Computed values

formula & space group & case & theory & remark & result & lab value \\
\hline
alpha-Si3N4 & P31c & - & PBE0@PBE & - & calculated VBM–CBM gap 6.83 eV & optical gap 5.6 eV (powder, diffuse reflectance edge) \\
InF$_3$ & Pm$\bar{3}$m & -2.4% biaxial strain in the (001) plane & TASK & doubtful & harmonic average of the effective mass of holes over crystal directions 0.753 mₑ & - \\
Mg$_6$S$_3$Se$_2$Te & P4/mmm & - & SevenNet-l3i5 (machine-learned potential) & - & C$_{44}$ 36.79 GPa & - \\
BN & Fmm2 & -1% uniaxial strain along [010] & rev-vdW-DF2 & - & maximum first-shell bond length around nitrogen 1.450 Å; average lateral strain -0.001 % & - \\
FePtNi$_2$ & Pmmm & -2.4% biaxial strain in the (001) plane & AM05 & - & net magnetic moment μ 1.05 μB per atom & - \\
full-Heusler NbFe$_2$Al & - & -1.5% biaxial strain in the (001) plane & PBE & - & softest optical mode frequency at q = 0 (negative if unstable) 232.2 cm⁻¹ & - \\
Pb$_3$HfTi$_2$O$_9$ & Cm & - & r²SCAN & - & bulk modulus 98 GPa & - \\
GeF$_2$ & P2$_1$2$_1$2$_1$ & - & rev-vdW-DF2 & - & unit cell dimension a 4.566 Å; b 5.192 Å; cell parameter along the c axis 7.956 Å; crystallographic density D$_x$ 3.896 g/cc; ⟨d$_{NN}$⟩ 1.908 Å; minimum first-shell distance around F 1.901 Å & a = 4.682, b = 5.158, c = 8.312 Å (diffraction, on the paper's own axes), density 3.64 g/cm³ (orthorhombic, 298 K) \\
Zr$_2$TiCrN$_4$ & P2/m & - & PBEsol & - & DOS near E$_F$ (about ±0.4 eV) 0.433 states/eV per atom; largest single-site spin moment (m$_{max}$) 2.006 Bohr magnetons & - \\
L10 NiFe & - & started as P4/mmm & LDA & - & heat of formation -0.05 eV/atom & - \\
ZnGeN$_2$ & R3m & on the lattice of ZnSiN2 & PET-MAD-S 1.6 (machine-learned potential) & - & Hill-averaged shear modulus G$_H$ 92.50 GPa; Hill Young's modulus E$_H$ 247.3 GPa; C$_{11}$ 413.7 GPa; C$_{12}$ 191.1 GPa; C$_{13}$ 151.5 GPa; C$_{33}$ 457.3 GPa & - \\
ScNbB$_4$ & Pmmm & - & PBE & - & DOS near E$_F$ (about ±0.2 eV) 0.122 states/eV per atom & - \\